{"formula": "AlFe2RuC", "sg": "P4/mmm, #123", "xc": "DFT (PBEsol)", "lowest zone-center optical phonon frequency (negative if imaginary) [1/cm]": 113.3}
{"formula": "Zn2BePbTe4", "sg": "P3m1, #156", "xc": "hybrid DFT (HSE06)", "electron effective mass m* [m₀]": 0.73}
{"formula": "MoP", "sg": "P63/mmc", "case": "-1% biaxial strain in the (0001) plane", "lab value": "unstrained MoP (P-6m2): highest zone-centre phonon 409 cm⁻¹ (single crystal, Raman at room temperature)", "xc": "PET-OMat-S (machine-learned potential)", "remark": "without LO-TO splitting", "top zone-centre optical mode [1/cm]": 454}
{"formula": "Cd7S5SeTe", "sg": "R3m", "xc": "MACE-MPA-0 (machine-learned potential)", "cell volume per atom [Å3/atom]": 22.3}
{"formula": "Ga4InPAs4", "sg": "R3m, #160", "case": "P = 4 GPa", "xc": "hybrid DFT (HSE06)", "cell volume per atom [Å3/atom]": 22.3}
{"formula": "Ga2IrFeLa", "sg": "I-4m2, #119", "xc": "DFT (r2SCAN)", "DOS within ~0.2 eV of EF [states/eV per atom]": 0.529, "electron spin polarization in an energy window around EF [%]": 15.61, "max. atomic spin moment ms [μB]": 2.900}
{"formula": "RuAg3F7", "sg": "Cm, #8", "xc": "hybrid DFT (HSE06)", "calculated band gap Eg [eV]": 1.96}
{"formula": "PdAs2O6", "sg": "P-31m", "case": "+1% biaxial strain in the (10-10) plane", "xc": "LAK", "DOS within ~0.2 eV of EF [states/eV per atom]": 0.456}
{"formula": "In4AlPBi4", "sg": "Imm2", "xc": "DFT (r2SCAN)", "E_f [eV/atom]": -0.09}
{"formula": "M'-yttrium tantalate", "sg": "P2/c, #13", "case": "shear strain of +1.2% between the [010] and [001] directions", "xc": "DFT (r2SCAN)", "harmonic mean of the directional hole effective masses [m₀]": 1.895, "strain energy per atom [meV per atom]": 0.365, "tangential stress [GPa]": 0.795}
{"formula": "PbAgKSe2", "sg": "P2/c, #13", "xc": "DFT (PBEsol)", "harmonic mean of the directional hole effective masses [m₀]": 0.764}
{"formula": "ThCuSbO", "sg": "P4/nmm", "xc": "BEEF-vdW", "DOS within ~0.2 eV of EF [states/eV per atom]": 0.072}
{"formula": "Pt2TiZrSi2", "sg": "P-4m2, #115", "xc": "DFT (PBEsol)", "cell volume per atom [Å3/atom]": 17.6}
{"formula": "AgPtF6", "sg": "R-3, #148", "case": "P = 8 GPa", "xc": "DFT (LDA)", "cell volume per atom [Å3/atom]": 11.2}
{"formula": "Pb4PSbBr2", "sg": "P2/m, #10", "xc": "vdW-DF2", "cell volume per atom [Å3/atom]": 35.4}
{"formula": "CuV2O6", "sg": "P-1", "case": "-2% uniaxial strain along [001]", "xc": "hybrid DFT (HSE06)", "calculated band gap Eg [eV]": 3.48}
{"formula": "V2NbC", "sg": "Cmcm, #63", "xc": "DFT (PBEsol)", "remark": "doubtful: two programs disagree under PBEsol", "R at 589 nm [%]": 51.57, "absorption index k at 589 nm": 2.864}
{"formula": "Ga7P4Sb3", "sg": "R3m, #160", "case": "biaxially strained by +1.5% in the (11-20) plane", "xc": "PET-OMat-S (machine-learned potential)", "strain energy per atom [meV per atom]": 4.146, "mean in-plane stress σ∥ (positive = tensile) [GPa]": 1.775}
{"formula": "Ti7Hf2C6", "sg": "P1, #1", "xc": "DFT (r2SCAN)", "E_f [eV/atom]": -0.89}
{"formula": "NiCo2TiSi5", "sg": "P3m1, #156", "xc": "RPA@r2SCAN", "E_f [eV/atom]": -0.36}
{"formula": "BaSrHfS4", "sg": "P21/m", "xc": "MS1", "electron effective mass m* [m₀]": 0.66}
{"formula": "AgIn6Sn", "sg": "P4/mmm", "xc": "GAM", "remark": "doubtful", "DOS within ~0.2 eV of EF [states/eV per atom]": 0.474}
{"formula": "InPd2Zn", "sg": "Fm-3m, #225", "xc": "PET-OMat-S (machine-learned potential)", "stiffness matrix element C11 [GPa]": 121.2, "stiffness matrix element C12 [GPa]": 124.4, "stiffness matrix element C44 [GPa]": 44.19}
{"formula": "Ti2Sb2TeSe", "sg": "Imm2, #44", "xc": "PET-OMat-S (machine-learned potential)", "bulk modulus K [GPa]": 69}